Simulation summary

LuBiO4 [C2/c, monoclinic] by SevenNet-l3i5 (machine-learned potential) -> volume 13.0 Å³ per atom
ordered AlP0.6As0.4 [Cm, monoclinic] by MACE-MPA-0 (machine-learned potential) -> elastic Debye temperature 449.6 K
bct In, +1.6% uniaxial deformation along [110], cell otherwise fixed by DFT-PBEsol -> electron-phonon coupling constant λ 0.910, electrons' mean free path at 300 K 9.475 nm; vs observed: unstrained In (fct, I4/mmm): electron–phonon coupling constant 0.834 (tunnelling spectroscopy)
NaLi2P [R3m, rhombohedral] by TASK (remark: doubtful) -> hole mass (harmonic mean over directions) 0.606 m_e
Pd4Ag3 [I4/mmm, tetragonal] by hybrid DFT (HSE06) -> density of states within about 0.2 eV of the Fermi level 0.373 states/eV per atom
TiNiPd2 [P4/mmm, tetragonal] by PET-OMat-S (machine-learned potential) (remark: without LO-TO splitting) -> highest zone-center phonon 220 cm⁻¹
ScTiB4 [P6/mmm, hexagonal], superlattice with a 2 + 2 repeat by DFT (r2SCAN) -> density of states within about 0.4 eV of the Fermi level 0.216 states/eV per atom
Hf2CoPtGe2 [P3m1] by DFT (LDA) -> volume 15.9 Å³ per atom
NaLi2BiBr6 [R-3, rhombohedral] by MS1 -> formation energy -1.33 eV per atom
Li2In2TeSe3 [C2, monoclinic] by DFT (r2SCAN) -> mean distance from the Li site to its 4 nearest neighbours 2.614 Å
MgZnSn2As4 [I-4, tetragonal], (100) in-plane biaxial strain of +1% by r2SCAN+D3(BJ)-ATM -> computed band gap 0.59 eV
Y2Sc2Se3S [Pm, monoclinic], (001) in-plane biaxial strain of -1% by PET-OMat-S (machine-learned potential) -> volume 21.5 Å³ per atom
GaAl2BP4 [Pmm2, orthorhombic] by DFT (r2SCAN) -> lattice constant a 3.676 Å, lattice constant b 7.411 Å, lattice constant c 5.307 Å, density 2.968 g/cm³, mean distance to the nearest neighbour 2.184 Å
scheelite-type ScVO4 [I41/a] by DFT (r2SCAN) -> lattice constant a 4.865 Å, lattice constant c 10.63 Å, density 4.221 g/cm³, mean distance to the nearest neighbour 1.810 Å, mean distance from Sc to its 8 nearest neighbours 2.233 Å; vs observed: ScVO4 (I41/amd): density 3600 kg/m³
tetragonal BaWO4 by DFT-PBEsol -> volume 16.4 Å³ per atom
SrGaSb [P3m1, trigonal] by DFT (r2SCAN) -> electron effective mass 0.28 electron masses
NbTa2Mo [F-43m, cubic] by DFT (r2SCAN) -> density 13.22 g/cm³, mean distance to the nearest neighbour 2.822 Å, lattice constant a 6.517 Å, mean distance from the Ta site to its 8 nearest neighbours 2.822 Å
AgCuCdGeSe4 [I-4, tetragonal] by DFT-PBEsol -> lowest optical phonon at the zone centre (negative if imaginary) 32.69 cm⁻¹
Ag3Co4Si4 [I-43m, cubic] by DFT (LDA) (remark: doubtful: it includes the strain energy of another functional's geometry) -> formation energy -0.12 eV per atom
TiIrCu2 [P4/nmm, tetragonal] by DFT-PBEsol -> lowest optical phonon at the zone centre (negative if imaginary) 66.03 cm⁻¹
Sc3As2 [R-3m, rhombohedral] by HISS -> density of states within about 0.2 eV of the Fermi level 0.556 states/eV per atom
CsNaK2I4 [P2/m, monoclinic] by SevenNet-l3i5 (machine-learned potential) -> shear modulus (Hill average) 3.36 GPa, Young's modulus (Hill average) 9.09 GPa, Poisson's ratio (Hill average) 0.352, longitudinal speed of sound in a polycrystal 2.124 km/s, transverse speed of sound in a polycrystal 1.015 km/s, elastic Debye temperature 94.05 K
Sn3Ge2SiN8 [R3m, rhombohedral] by DFT-PBEsol -> hole mass (harmonic mean over directions) 0.643 m_e, shear modulus (Hill average) 138.7 GPa, Young's modulus (Hill average) 341.2 GPa, elastic constant C11 408.7 GPa, elastic constant C12 116.1 GPa
Pb4GeS4Se [R3m, rhombohedral] by SevenNet-l3i5 (machine-learned potential) -> lowest optical phonon at the zone centre (negative if imaginary) -58.57 cm⁻¹
ScZr4NbSi4 [P4/m] by WC -> density of states within about 0.2 eV of the Fermi level 0.783 states/eV per atom
SnTiSe2Te2 [P2/m, monoclinic] by rVV10+SOC -> density of states within about 0.2 eV of the Fermi level 0.445 states/eV per atom
La4Te2Se2H3F [Cm] by PET-MAD-S 1.6 (machine-learned potential) -> transverse speed of sound in a polycrystal 2.467 km/s, elastic Debye temperature 291.2 K
CaMgPH [R-3m], +2% biaxial strain in the (11-20) plane by MACE-MPA-0 (machine-learned potential) -> energy relative to the unstrained cell 4.081 meV/atom, mean in-plane stress, positive in tension 1.688 GPa
HfPdSi [P-6m2, hexagonal] by vdW-DF3-opt1 -> volume 16.1 Å³ per atom; vs observed: HfPdSi (Pnma): volume 16.05 Å³/atom (diffraction)
ordered Mg0.2Cd0.8O [I-4, tetragonal] by TASK -> hole mass (harmonic mean over directions) 0.761 m_e
TaMo2 [Fd-3m] by HISS -> volume 16.7 Å³ per atom
Hf2CrN3 [Immm], +0.75% biaxial strain in the (001) plane by r2SCAN+rVV10 -> density of states within about 0.2 eV of the Fermi level 0.244 states/eV per atom, spin polarisation near the Fermi level -10.92 %, largest spin moment on one atom 2.701 μB